DFT results

Formula & Space group & Case & experiment & Theory & Remark & Result \\
\hline
triclinic CrCs$_{2}$Ge$_{3}$O$_{9}$ & P$\bar{1}$ & - & - & PBE+U & - & maximum site-projected spin moment 2.120 μ_B \\
orthorhombic O$_{6}$Pt$_{3}$Zn & Cmmm & - & - & r2SCAN & - & lattice parameter a 7.125 Å; unit cell dimension b 9.959 Å; unit cell dimension c 3.183 Å; crystal density 10.98 g/cm^3; mean NN distance 2.016 Å; shortest O–X distance (X in the first shell) 1.970 Å \\
LaInSb & I41md & on the lattice of LaInBi & - & AM05 & - & DOS near E$_{F}$ (about ±0.2 eV) 0.473 states/eV per atom \\
rhombohedral CdGaOs$_{2}$Zn$_{4}$ & R$\bar{3}$m & - & - & WC & - & DOS near E$_{F}$ (about ±0.2 eV) 0.391 states/eV per atom \\
trigonal C$_{3}$Ge$_{3}$PbSi$_{5}$ & P3m1 & - & - & PBEsol & - & DOS near E$_{F}$ (about ±0.4 eV) 0.270 states/eV per atom \\
BiSbSe3 & Cc & -1% biaxial strain in the (100) plane & - & PBE & - & direction-averaged hole mass m$_{h}$ (harmonic mean) 0.649 m_0; E$_{strain}$ 0.779 meV/atom; mean in-plane stress (negative in compression) -0.398 GPa \\
InGaN2 & P-4m2 & - & - & PBE & doubtful: the gap is so narrow that the bands may be inverted & electron band mass 0.04 m_0 \\
rhombohedral Mg$_{2}$Pt$_{3}$Zn & R$\bar{3}$m & - & - & MACE-MPA-0 (machine-learned potential) & without LO-TO splitting & highest Γ-point phonon frequency 296 cm-1 \\
trigonal C$_{3}$Ge$_{3}$Si$_{8}$Sn$_{2}$ & P3m1 & uniaxially strained by +2% along [0001] & - & PBE & - & theoretical energy gap 0.0 eV \\
trigonal AlO$_{3}$Y & P3m1 & - & - & HSE06 & - & theoretical energy gap 4.2 eV \\
trigonal Al$_{2}$GaPt$_{2}$ & P3m1 & in the Ni$_{2}$GaAl$_{2}$ lattice & - & PBEsol & - & mean NN distance 2.359 Å; mean bond length between the Pt site and its 11 nearest neighbours 2.547 Å \\
4H-GeC & P63mc & -1% biaxial strain in the (0001) plane & - & PBEsol & - & direction-averaged hole mass m$_{h}$ (harmonic mean) 0.460 m_0; E$_{strain}$ 3.987 meV/atom; mean in-plane stress (negative in compression) -5.153 GPa \\
Co3Fe & C2/m & - & - & WC & - & DOS near E$_{F}$ (about ±0.2 eV) 0.974 states/eV per atom; Fermi-surface average of v$_{F}$ 2.952 10⁵ m/s; DOS spin polarization near E$_{F}$ -47.28 %; maximum site-projected spin moment 2.443 μ_B \\
CoMnNi & P3m1 & on the lattice of CoPtNi & - & PBEsol & doubtful & mean NN distance 2.544 Å; mean bond length between the Mn site and its 12 nearest neighbours 2.598 Å \\
rhombohedral ordered MgTe$_{0.25}$Se$_{0.75}$ & R3m & - & - & PBE & - & θ$_{D}$ from the mean sound velocity 231.7 K \\
trigonal Mn$_{3}$PtRu$_{2}$Sb$_{3}$ & P3m1 & - & - & PBEsol & - & crystal density 9.365 g/cm^3; mean NN distance 2.587 Å; lattice parameter a 4.258 Å; unit cell dimension c 10.47 Å; mean bond length between the Ru site and its 8 nearest neighbours 2.593 Å \\
tetragonal GaN$_{2}$Y & P$\bar{4}$m2 & - & - & PBEsol & - & crystal density 5.367 g/cm^3; mean NN distance 2.064 Å; lattice parameter a 3.457 Å; unit cell dimension c 4.832 Å; mean bond length between the Y site and its 4 nearest neighbours 2.212 Å \\
hexagonal Ga$_{2}$MnO$_{6}$Si & P$\bar{6}$m2 & at a pressure of 3 GPa & - & PBEsol & - & average volume per atom 10 Å³ per atom \\
tetragonal PbSSeZn & P4/mmm & at a pressure of 4 GPa & - & SevenNet-l3i5 (machine-learned potential) & - & average volume per atom 22 Å³ per atom \\
tetragonal FeNi$_{6}$Pt & P4/mmm & - & - & r2SCAN & - & total magnetic moment per atom 0.9 μB/atom \\
WZ indium monophosphide & - & [11$\bar{2}$0], [1$\bar{1}$00] shear strain component = +6.75% & - & GFN1-xTB (tight binding) & - & lowest zone-center optical phonon frequency (negative if imaginary) 45.00 cm-1 \\
scandium sesquitelluride (Sc$_{2}$Te$_{3}$) & - & nanosheet & - & PBEsol & - & ionization potential (IP) 5.2 eV \\
trigonal MgO$_{6}$Zn$_{5}$ & P3m1 & - & - & PBE0@PBE & - & theoretical smallest direct gap 3.431 eV \\
orthorhombic Nb$_{2}$P$_{3}$Ta & Amm2 & - & - & SevenNet-l3i5 (machine-learned potential) & - & enthalpy of formation -1.0 eV atom⁻¹ \\
TaNbO5 & P2/m & - & - & PBEsol & - & shortest Nb–X distance (X in the first shell) 1.898 Å; longest Nb–X distance (X = first-shell neighbor) 2.210 Å \\
tetragonal Al$_{4}$Cu$_{15}$ & P4/mmm & ε$_{biax}$ = -1% in the (001) plane & - & r2SCAN & - & lattice parameter a 3.587 Å; unit cell dimension c 18.05 Å; crystal density 7.588 g/cm^3; mean NN distance 2.505 Å; shortest Cu–X distance (X in the first shell) 2.417 Å; longest Cu–X distance (X = first-shell neighbor) 2.586 Å \\
monoclinic AlInO$_{3}$ & Cm & - & - & SCAN & doubtful: it includes the strain energy of another functional's geometry & enthalpy of formation -2.5 eV atom⁻¹ \\
cubic Cd$_{4}$KLa & F$\bar{4}$3m & - & - & PBEsol & - & crystal density 6.684 g/cm^3; mean NN distance 3.187 Å; lattice parameter a 8.544 Å; mean bond length between the K site and its 16 nearest neighbours 3.582 Å \\
MoSeTe & - & nanosheet & - & LAK & doubtful & ionization potential (IP) 5.7 eV \\
Pb4SnSe5 & I4/mmm & +0.8% biaxial strain in the (001) plane & - & PBEsol & - & E$_{strain}$ 1.531 meV/atom; mean in-plane stress (negative in compression) 1.115 GPa \\
trigonal Al$_{2}$N$_{3}$Y & P3m1 & - & - & MS2 & - & average volume per atom 13 Å³ per atom \\
tetragonal ordered Zr$_{0.5}$Ti$_{0.5}$O$_{2}$ & I$\bar{4}$m2 & - & Zr0.5Ti0.5O2 (alloy, Pbcn): band gap 3.65 eV (diffuse reflectance at room temperature) & mBJ & - & theoretical smallest direct gap 3.415 eV \\